rev-vdW-DF2 gives O1 Pb1 [Pnma] (remark: without LO-TO splitting) a maximum zone-center phonon frequency (no LO-TO splitting) of 507 1/cm.
r2SCAN predicts that ω-Nb [P6/mmm] (+3% uniaxial strain along [1-100]) (remark: without LO-TO splitting) has a maximum zone-center phonon frequency (no LO-TO splitting) of 194 1/cm.
HSE06 gives Ga4PBiSb2 [Pmm2] (remark: without LO-TO splitting) a maximum zone-center phonon frequency (no LO-TO splitting) of 335 1/cm.
r2SCAN gives C1 Ge2 Sn3 [I-4m2] (remark: without LO-TO splitting) a maximum zone-center phonon frequency (no LO-TO splitting) of 450 1/cm.
HSE06 predicts that Sr2Ru4Ge2AsP [Amm2] (+2% biaxial strain in the (100) plane) (remark: without LO-TO splitting) has a maximum zone-center phonon frequency (no LO-TO splitting) of 392 1/cm.
PBEsol gives Mg2IrCu3 [R-3m] (remark: without LO-TO splitting) a maximum zone-center phonon frequency (no LO-TO splitting) of 328 1/cm.
SevenNet-0 (machine-learned potential) gives Ta3Cu2 [I4/mmm] (remark: without LO-TO splitting) a maximum zone-center phonon frequency (no LO-TO splitting) of 182 1/cm.
r2SCAN predicts that ordered Mg0.4Zn0.6Se0.8Te0.2 [Imm2] (at 6 GPa) (remark: without LO-TO splitting) has a maximum zone-center phonon frequency (no LO-TO splitting) of 367 1/cm.
HSE06 gives L12 Pt3In (+1.6% biaxial strain in the (111) plane, other dimensions held) (remark: without LO-TO splitting) a maximum zone-center phonon frequency (no LO-TO splitting) of 172 1/cm.
r2SCAN gives P5 Ta3 [Cmcm] (+3% biaxial strain in the (010) plane, other dimensions held) (remark: without LO-TO splitting) a maximum zone-center phonon frequency (no LO-TO splitting) of 406 1/cm.
r2SCAN predicts that L21 TiCu2Al (-1.6% biaxial strain in the (001) plane) (remark: without LO-TO splitting) has a maximum zone-center phonon frequency (no LO-TO splitting) of 311 1/cm.
PBEsol+D3(BJ) gives Al1 Sb1 [F-43m] (remark: without LO-TO splitting) a maximum zone-center phonon frequency (no LO-TO splitting) of 330 1/cm. Measurements on it find a highest zone-centre phonon of 319 cm⁻¹ (infrared reststrahlen reflectivity).
PET-OMat-S (machine-learned potential) predicts that Ge1 Ni1 O6 Y2 [R-3] (remark: without LO-TO splitting) has a maximum zone-center phonon frequency (no LO-TO splitting) of 676 1/cm.
r2SCAN gives C2 Mo1 V2 [R-3m] (on the lattice of ZrV2C2) (remark: without LO-TO splitting) a maximum zone-center phonon frequency (no LO-TO splitting) of 576 1/cm.
MACE-MPA-0+D3(BJ) (machine-learned potential) predicts that As2 Se3 [C2/m] (-1% uniaxial strain along [010]) (remark: without LO-TO splitting) has a maximum zone-center phonon frequency (no LO-TO splitting) of 243 1/cm.
PBEsol predicts that Ir1 Mo2 Ni1 [P4/mmm] (remark: without LO-TO splitting) has a maximum zone-center phonon frequency (no LO-TO splitting) of 222 1/cm.